Simulation summary

Q: What does GGA-PBE give for V2O5 [I4/mmm]?
A: The E_form is -2.03 eV/atom.
As measured, V2O5 (Pmmn) has a formation enthalpy of -373 kcal/mol, or -2.31 eV/atom (298 K).

Task: estimate the LDA result for NiSe2 [Pa-3].
Answer: electronic density of states near the Fermi level (within about 0.4 eV) 0.599 states/eV per atom

Q: What does PET-MAD-S 1.6 (machine-learned potential) give for ZnGeN2 [R3m] (+1.6% biaxial strain in the (0001) plane)?
A: The mean atomic volume is 11.8 Å3/atom.
When unstrained ZnGeN2 (Pna21) is measured, the volume is 11.40 Å³/atom (diffraction).

Q: What does GFN1-xTB (tight binding) give for Ga3AlSbPAs2 [Pm] (under biaxial strain of +1.5% in the (001) plane, other dimensions fixed)?
A: The ΔE vs. the undeformed cell is 4.731 meV/atom and the mean in-plane stress σ∥ (positive = tensile) is 2.017 GPa.

Q: What does WC give for ScAlO3 [R3c] (remark: doubtful: it includes the strain energy of another functional's geometry)?
A: The E_form is -3.44 eV/atom.

Task: estimate the PET-OMAD-S (machine-learned potential) result for InGaAs2 [P3m1] (remark: without LO-TO splitting).
Answer: highest phonon wavenumber at q = 0 (without LO–TO splitting) 235 1/cm

Q: What does GGA-PBE give for ilmenite-type MgSnO3 [R-3] (remark: doubtful: it includes the strain energy of another functional's geometry)?
A: The E_form is -2.07 eV/atom.

Task: estimate the r²SCAN result for chalcopyrite CdSiAs2.
Answer: reciprocal of the direction-averaged inverse hole effective mass 0.158 m₀

Q: What does HSE give for a 2D slab of MoS2 (uniaxial strain of +1.5% parallel to the shortest primitive vector)?
A: The calculated bandgap is 2.23 eV.

Q: What does SevenNet-l3i5 (machine-learned potential) give for LiAu3O2 [R-3m]?
A: The E_form is -0.47 eV/atom.

Q: What does GGA-PBE give for RhNiAl2 [P4/mmm]?
A: The mean atomic volume is 12.9 Å3/atom.

Q: What does PW91 give for rocksalt ZrN?
A: The mean atomic volume is 12.2 Å3/atom.
As measured, it has a volume of 11.99 Å³/atom (diffraction).